Computed values

TPSS gives In2S3 (indium sulfide) (space group Cc, no. 9) (-1.5% [010] uniaxial strain) a calculated direct band gap of 1.935 eV. In experiments on unstrained In2S3 (β, tetragonal, spinel type, I41/amd), the smallest direct gap is 2.03 eV.

HSE12 gives alpha-GeTe (space group R3m, no. 160) (sheared by +3% between the [1-100] and [11-20] axes) a calculated direct band gap of 1.114 eV.

HSE06+D3 predicts that C8O4Te2 (space group Pnnm, no. 58) has a calculated direct band gap of 1.645 eV.

DFT-PBEsol gives K2InBiI6 (potassium indium bismuth iodide) (space group R3, no. 146) a calculated direct band gap of 0.918 eV.

DFT-PBEsol predicts that wolframite-type MgWO4 (space group P2/c) (-0.75% uniaxial strain along [100]) has a calculated direct band gap of 3.394 eV. In the lab, unstrained MgWO4 (wolframite, P2/c) shows a band gap of 4.06 eV (direct, optical absorption).

MVS gives m-ZrO2 (sheared by +3% between the [010] and [100] axes) a calculated direct band gap of 4.387 eV. Experimentally, unstrained ZrO2 (monoclinic, P21/c) has a smallest direct gap of 5.3 eV (electron energy loss spectroscopy).

DFT-HSE06 gives LiCuPb2Cl6 (lithium copper lead chloride) (space group R3, no. 146) a calculated direct band gap of 3.921 eV and a median energy of optical transitions of 8.063 eV.

HSE06@PBE predicts that Zn2CdO3 (zinc cadmium oxide) (space group Cmc2_1, no. 36) has a calculated direct band gap of 1.871 eV.

GLLB-SC gives C12H14Cl4N4O2Pt (space group P-1, no. 2) (P = 3 GPa) a calculated direct band gap of 3.284 eV.

DFT (LDA) predicts that Lu2S3 (lutetium sulfide) (space group R-3m, no. 166) has a calculated direct band gap of 2.400 eV.

DFT-HSE06 gives KLi2InF6 (potassium lithium indium fluoride) (space group R-3, no. 148) a calculated direct band gap of 7.853 eV.

HSE12 gives GaSeF (space group P6_3mc, no. 186) a calculated direct band gap of 1.769 eV and a directionally averaged hole effective mass (harmonic mean) of 0.235 m₀.

r2SCAN+D3(BJ)-ATM predicts that C4H6Cl10Ge4 (space group P-1, no. 2) (-1% [010] uniaxial strain) has a calculated direct band gap of 4.442 eV.

HSE06@PBE gives LiGaC (lithium gallium carbide) (space group P6_3/mmc, no. 194) a calculated direct band gap of 2.485 eV.

DD-PBE0 gives K2CaH4 (space group I4/mmm) a calculated direct band gap of 6.024 eV.

DFT-HSE06 predicts that CuScSe2 (copper scandium selenide) (space group P3m1, no. 156) has a calculated direct band gap of 2.334 eV and a directionally averaged hole effective mass (harmonic mean) of 0.452 m₀.